{"compound": "Cs2AgGaCl6", "space_group": "P4/mmm", "method": "WC", "remark": "doubtful: it includes the strain energy of another functional's geometry", "E_f [eV atom⁻¹]": -1.38}
{"compound": "3R-gallium monoselenide", "method": "PBE+D3(BJ)", "remark": "without LO-TO splitting", "top zone-centre optical mode [cm⁻¹]": 303, "expt.": "highest zone-centre phonon 307.4 cm⁻¹ (γ, single crystal, 298 K, A1 mode, Raman scattering)"}
{"compound": "LaBiAl2O6", "space_group": "P4/nbm", "method": "SevenNet-l3i5 (machine-learned potential)", "highest Γ-point phonon frequency of the simulation cell [cm⁻¹]": 730.6, "ΔE vs. I-42m order [meV/atom]": -1.603}
{"compound": "dititanium carbide (Ti2C)", "space_group": "Fd-3m", "method": "GGA-PBE", "DOS within ~0.4 eV of EF [states/eV per atom]": 0.544, "isotropic shear modulus μ (Hill approximation) [GPa]": 79.50, "Young's modulus E in the Hill approximation [GPa]": 200.7, "elastic constant C11 [GPa]": 201.4, "elastic constant C12 [GPa]": 110.2, "elastic constant C44 [GPa]": 115.3}
{"compound": "2H-gallium monophosphide", "method": "HSE06@PBE", "calculated E_gap [eV]": 2.18, "expt.": "GaP (wurtzite, P63mc): band gap 2.13 eV (nanostructure, 4 K)"}
{"compound": "hübnerite (manganese tungsten oxide)", "system": "+1.5% biaxial strain in the (100) plane", "method": "SevenNet-0 (machine-learned potential)", "E_strained − E_unstrained [meV/atom]": 2.937, "average in-plane stress (σxx + σyy)/2 (tensile > 0) [GPa]": 2.551}
{"compound": "TlAl", "space_group": "Cmmm", "method": "GGA-PBEsol", "E_f [eV atom⁻¹]": 0.28}
{"compound": "Ti2P4Te", "space_group": "P-6m2", "system": "on the lattice of Ti2P4Se", "method": "GGA-PBE", "DOS within ~0.2 eV of EF [states/eV per atom]": 0.489}